First-principles data

Ga2TeSe (P-6m2) (under 2 GPa pressure) was studied in PBE+D3(BJ), where its volume equals 25.7 Å³ per atom.
Within PBE+D3(BJ), ScB6N7 (Fmm2) is found to have a hole mass (harmonic mean over directions) of 1.077 m_e.
PbSi5C5Sn (P3m1) was studied in SevenNet-l3i5 (machine-learned potential), where its shear modulus (Hill average) equals 54.33 GPa, its Young's modulus (Hill average) equals 142.0 GPa, its elastic constant C11 equals 259.4 GPa, its elastic constant C12 equals 95.17 GPa, its elastic constant C13 equals 50.18 GPa and its elastic constant C33 equals 206.7 GPa.
Within PBE+D3(BJ), Bi7Br3 (C2/m) is found to have a density of states at the Fermi level of 0.506 states/eV per atom.
Within DFT-PBE, GaAlP2 (P3m1) (under uniaxial strain of +1% in the [0001] direction) is found to have a hole mass (harmonic mean over directions) of 0.306 m_e, an energy relative to the unstrained cell of 1.026 meV/atom and a uniaxial stress, positive in tension of 1.571 GPa.
HfZr2Ti2N5 (R-3m) was studied in DFT (LDA) (remark: doubtful: it includes the strain energy of another functional's geometry), where its energy of formation equals -2.16 eV per atom.
Within PET-OMat-S (machine-learned potential), Sc3MoN (Pm-3m) is found to have an energy of formation of -0.54 eV per atom.
LiCaLaHf3O9 (P3m1) was studied in HSE06@PBE, where its theoretical band gap equals 5.73 eV.
BaSrHf2O6 (R3m) was studied in DFT (LDA), where its mean electron mass equals 0.46 electron masses.
Within DFT (LDA), NaO4I (I4_1/a) (under uniaxial strain of +2.4% in the [110] direction) is found to have a lattice constant c of 11.29 Å, a density of 4.574 g/cm³, a mean distance to the nearest neighbour of 1.887 Å, a shortest distance from I to its first shell of neighbours of 1.781 Å, a longest distance from I to its first shell of neighbours of 1.785 Å and a mean transverse strain of -0.654 %. Measurements on unstrained NaO4I (I41/a) find a = 5.337, c = 11.947 Å (diffraction). Measurements on unstrained NaO4I (scheelite type, I41/a) find a density of 4.174 g/cm³ (single crystal, X-ray density, X-ray diffraction).
A freestanding sheet of FeVSe2Te2 was studied in MS2 (remark: doubtful), where its work function equals 4.42 eV.
Hf2ZrMoN4 (P3m1) was studied in r2SCAN+rVV10, where its theoretical band gap equals 0.00 eV.
K5AgSe3 (P-62m) was studied in DFT-PBEsol (remark: doubtful), where its hole mass (harmonic mean over directions) equals 4.178 m_e.
GeSi3 (R3m) (+2.4% (0001) biaxial strain) was studied in GFN1-xTB (tight binding) (remark: without LO-TO splitting), where its top optical phonon equals 401 cm⁻¹. As measured, Si0.75Ge0.25 (diamond-type random alloy, Fd-3m) has a highest zone-centre phonon of 502 cm⁻¹ (film, 300 K, Raman scattering).
Within DFT-r2SCAN, Hf2Nb3C5 (R-3m) is found to have a density of 9.891 g/cm³, a mean distance to the nearest neighbour of 2.260 Å, a lattice constant a of 3.206 Å, a lattice constant c of 39.37 Å and a mean distance from the Nb site to its 6 nearest neighbours of 2.255 Å.
stannite Cu2CdSnSe4 was studied in DFT-PBEsol, where its lattice constant a equals 5.813 Å, its lattice constant c equals 11.40 Å, its density equals 5.810 g/cm³ and its mean distance to the nearest neighbour equals 2.451 Å. Experiment gives Cu2CdSnSe4 (I-42m) a = 5.826 Å (tetragonal) and a density of 5.77 g/cm³ (tetragonal).